DFT results

Calculations on monoclinic SnWO5 [Pc] with PET-MAD-S 1.6 (machine-learned potential) yield an average volume per atom of 13.6 Å³ per atom.
Calculations on monoclinic SnGe [Pm] (shear strain of +2.25% between the [010] and [001] directions) with PBEsol yield a calculated E_gap of 0.00 eV.
Calculations on tetragonal ThPb2 [P4/nmm] with PBEsol yield an electronic density of states near the Fermi level (within about 0.2 eV) of 0.633 states/eV per atom.
Calculations on CdI2-type MgCl2 (+0.5% biaxial strain parallel to (0001)) with LDA yield a directionally averaged hole effective mass (harmonic mean) of 1.022 m0, a ΔE vs. the undeformed cell of 0.171 meV per atom and a half-trace of the in-plane stress tensor (compression negative) of 0.451 GPa.
Calculations on orthorhombic MnNiZn2Te4 [Pmm2] (+2% biaxial strain parallel to (001)) with TASK yield a magnetization M of 0.86 μ_B/atom.
Experiment gives FeCo (Pm-3m) a density of 8.2 g/cm³ (wairauite) and a = 2.856 Å (wairauite). Calculations on alpha′-FeCo with PBE yield a ρ of 8.308 g/cm^3, a mean nearest-neighbor separation of 2.461 Å, a unit-cell parameter a of 2.841 Å and a ⟨dNN⟩ (Co site, 8-fold coordination) of 2.461 Å.
Calculations on cubic CdZn3Cr4O12 [Im-3] with r2SCAN yield a magnetization M of 0.40 μ_B/atom.
With SevenNet-0 (machine-learned potential), we obtain for SrCd2As2 [P-3m1] (on the lattice of SrCd2Sb2) a lowest zone-center optical phonon frequency (negative if imaginary) of 36.33 1/cm.
In experiments on CoSb2O4 (P42/mbc), the ordered moment is 3.73 μB (for Co). With r2SCAN, we obtain for CoSb2O4 [P42/mbc] a maximum local spin moment of 2.660 Bohr magnetons.
Calculations on orthorhombic Rb2Pd3Te4 [Fddd] (under uniaxial strain of +2% in the [100] direction) with PBE yield an electron band mass of 0.55 m0.
When Ni2GeO4 (Fd-3m) is measured, the ordered moment is 2.2 μB (cubic, for Ni, 4.2 K). Calculations on spinel Ni2GeO4 with r2SCAN yield a directionally averaged hole effective mass (harmonic mean) of 1.523 m0 and a maximum local spin moment of 1.653 Bohr magnetons.
Calculations on scheelite-type NaO4I (at p = 12 GPa) with GW (G0W0@PBE) yield a calculated E_gap of 3.76 eV.